Simulation summary

With HSE06, we obtain for Zn2HgMg2S5 (I-4m2, tetragonal) (at p = 1.5 GPa) a calculated minimum direct energy gap of 2.632 eV.
Calculations on 21R-SiC (R3m) (+3.6% uniaxial strain along [1-100], other dimensions held) with PBEsol yield a calculated minimum direct energy gap of 2.738 eV. As measured, unstrained SiC (cubic, F-43m) has a smallest direct gap of 6.0 eV (300 K).
With HISS, we obtain for Al2Ga3In2As7 (R3m, rhombohedral) a calculated minimum direct energy gap of 1.171 eV.
With N12-SX, we obtain for CsCdGaCl6 (P312) (on the lattice of CsPbGaCl6) a calculated minimum direct energy gap of 4.502 eV.
Calculations on h-BN (P63/mmc) with HSE06 yield a calculated minimum direct energy gap of 6.031 eV. In the lab, BN (hexagonal layered, P63/mmc) shows a smallest direct gap of 6.36 eV (film, 300 K, photocurrent excitation spectroscopy).
With PBEsol, we obtain for Mg2BaO3 (Immm, orthorhombic) ((100) biaxial strain, ε = +1.6%) a calculated minimum direct energy gap of 3.182 eV.
Calculations on HgTe (F-43m) (+3% uniaxial strain along [111]) with MN15 yield a calculated minimum direct energy gap of 0.911 eV. In experiments on unstrained HgTe (F-43m), the band gap is 0 eV (a semimetal, at an unstated temperature).
Calculations on ZnSr2BaSi2O8 (P-3m1, trigonal) with HSE06 yield a calculated minimum direct energy gap of 6.492 eV.
Calculations on GeSbTe3 (R-3, rhombohedral) with r²SCAN+D3(BJ) yield a calculated minimum direct energy gap of 0.366 eV.
Calculations on Ba2Sb2O5 (P21/c, monoclinic) with r2SCAN yield a calculated minimum direct energy gap of 2.154 eV.
With HSE06, we obtain for Ga3AlSbAs3 (P3m1) a calculated minimum direct energy gap of 0.271 eV, a Hill-averaged shear modulus GH of 41.89 GPa, a polycrystalline Young's modulus (Hill) of 103.9 GPa, an elastic stiffness coefficient c11 of 127.3 GPa, an elastic stiffness coefficient c12 of 41.55 GPa and an elastic stiffness coefficient c13 of 28.34 GPa.
Calculations on delafossite silver aluminate (R-3m, rhombohedral) with DD-r²SCANH yield a calculated minimum direct energy gap of 4.581 eV.
Calculations on Cd4Mg2STe5 (P3m1) with DD-RSH-CAM yield a calculated minimum direct energy gap of 2.015 eV.
With SG4, we obtain for rock-salt PbTe (Fm-3m) a calculated minimum direct energy gap of 0.604 eV. When it is measured, the smallest direct gap is 0.32 eV (rocksalt, 300 K).
With DD-RSH-CAM, we obtain for strontium peroxide (SrO2) (C2/c, monoclinic) (at p = 10 GPa) a calculated minimum direct energy gap of 6.525 eV.
With PBEsol, we obtain for Al2PBi (I-42d, tetragonal) (+1.5% [001] uniaxial strain) a calculated minimum direct energy gap of 0.928 eV.
Calculations on Mg2CuGaSe4 (I-42m) (+2.4% uniaxial strain along [110]) with HSE06 yield a calculated minimum direct energy gap of 2.161 eV.
With PBEsol, we obtain for Al2GaSb3 (Pmn21, orthorhombic) a calculated minimum direct energy gap of 0.882 eV.
Calculations on RbAg2F3 (Immm) with r²SCAN-L yield a calculated minimum direct energy gap of 1.560 eV.
Calculations on rhombohedral potassium niobate (R3m, rhombohedral) (+4.5% [11-20]/[1-100] shear strain) with BLYP yield a calculated minimum direct energy gap of 2.986 eV.
Calculations on AuYBa2O6 (Fm-3m, cubic) with HSE06 yield a calculated minimum direct energy gap of 3.345 eV.
With B3PW91, we obtain for CdInAsS (R3m) (-1.5% uniaxial strain along [0001]) a calculated minimum direct energy gap of 1.143 eV.
Calculations on KC (Immm, orthorhombic) with DD-r²SCANH yield a calculated minimum direct energy gap of 6.532 eV.
With MN15-L, we obtain for GaAl3N4 (R-3m) (-0.75% uniaxial strain along [1-100]) a calculated minimum direct energy gap of 5.408 eV. Experiment gives Al0.75Ga0.25N (alloy, wurtzite, P63mc) a band gap of 5.25 eV (film, 300 K, deep-UV photoluminescence).